DFT results

Nb2O5 [C2/m], compare: structure by LDA => volume in LDA 12.76 Å³ per atom, formation energy in LDA -2.930 eV per atom [observed: volume = 14.64 Å³/atom (diffraction); Nb2O5 (phase not stated): formation enthalpy = -1905 kJ/mol (298 K)]